{"compound": "germanium", "space_group": "R-3m", "method": "rev-vdW-DF2", "density of states within about 0.2 eV of the Fermi energy [states/eV per atom]": 0.407, "average Fermi velocity [10⁵ m/s]": 7.257}
{"compound": "GeBi2Te4", "system": "nanosheet, -1% in-plane biaxial strain", "method": "vdW-DF-cx", "remark": "doubtful", "E_vac − E_CBM [eV]": 4.68}
{"compound": "Ca3Mn2O7", "space_group": "Cmc21", "system": "-1.5% uniaxial strain along [001]", "method": "mBJ", "highest spin moment of any atom [μ_B]": 2.503}
{"compound": "BaSrHfSnO6", "space_group": "F-43m", "system": "+1.5% uniaxial strain along [110], other dimensions held", "method": "HSE06@PBE", "computed smallest valence-to-conduction band gap at the same k-point [eV]": 5.724}
{"compound": "GaAl2B2N5", "space_group": "R3m", "method": "PBEsol", "remark": "without LO-TO splitting", "highest-frequency Γ mode without LO–TO splitting [cm^-1]": 1171}
{"compound": "LiHTa2O6", "space_group": "R3", "system": "under an applied pressure of 5 GPa", "method": "PBE", "a [Å]": 4.853, "lattice constant c [Å]": 14.12, "crystal density [g/cc]": 8.056, "mean nearest-neighbour distance [Å]": 1.751, "minimum first-shell coordination distance d_min of H [Å]": 1.538, "longest H–neighbour distance in the first coordination sphere [Å]": 1.538}
{"compound": "Si5Ge3Sn2", "space_group": "R3m", "method": "LDA", "average volume per atom [Å³ per atom]": 22.7}
{"compound": "low quartz (silicon(IV) oxide)", "experimental value": "volume = 12.54 Å³/atom (diffraction)", "method": "Tersoff (force field)", "average volume per atom [Å³ per atom]": 13.7}
{"compound": "Bi2ScFeO6", "space_group": "R3", "method": "r2SCAN", "remark": "doubtful: it includes the strain energy of another functional's geometry", "formation energy [eV per atom]": -2.03}
{"compound": "BiSbSeTe2", "system": "sheet", "method": "PBE", "remark": "without LO-TO splitting", "highest-frequency Γ mode without LO–TO splitting [cm^-1]": 165}
{"compound": "LaAgO2", "space_group": "R-3m", "system": "under an applied pressure of 10 GPa", "method": "PBEsol", "average volume per atom [Å³ per atom]": 17.4}
{"compound": "zinc pyroarsenate", "space_group": "C2/m", "system": "+1% equibiaxial strain in (010)", "method": "PBEsol", "m_e* [m_e]": 0.27}